HgCl2 in Pnma by PBE (remark: it relaxed far from the starting structure) -> average volume per atom 34.0 Å3/atom; vs observed: volume = 27.37 Å³/atom (diffraction)
NiAs-type PtSn by B3LYP -> average volume per atom 21.3 Å3/atom; vs observed: volume = 19.81 Å³/atom (diffraction)
L21 Cu2MnIn by r2SCAN+D4 -> average volume per atom 14.5 Å3/atom; vs observed: volume = 14.80 Å³/atom (diffraction)
ilmenite CoTiO3 by r2SCAN+D3 -> average volume per atom 10.1 Å3/atom; vs observed: volume = 10.27 Å³/atom (diffraction)
ordered In0.5Al0.5P in I-42d by vdW-DF3-opt2 -> average volume per atom 23.0 Å3/atom
ZrIrSn in P-62c by revPBE -> average volume per atom 19.7 Å3/atom; vs observed: ZrIrSn (P-62m): volume = 18.88 Å³/atom (diffraction)
Ba3P3O10Cl in Pca2_1 by LAK -> average volume per atom 16.9 Å3/atom; vs observed: volume = 16.64 Å³/atom (293 K, diffraction)
wüstite (FeO) by PBEsol -> average volume per atom 9.3 Å3/atom; vs observed: volume = 10.12 Å³/atom (298 K, diffraction)
LaRu4Sb12 in Im-3 by vdW-DF-cx -> average volume per atom 23.6 Å3/atom
zinc-blende BP in F-43m by PBEsol, at 300 K with vibrations, on the crystal relaxed again in that -> average volume per atom 11.7 Å3/atom; vs observed: volume = 11.68 Å³/atom (diffraction)
chalcopyrite ZnSnP2 by SCAN -> average volume per atom 22.4 Å3/atom
PrFe4P12 in Im-3 by r2SCAN+D3 -> average volume per atom 13.7 Å3/atom; vs observed: volume = 14.03 Å³/atom (diffraction)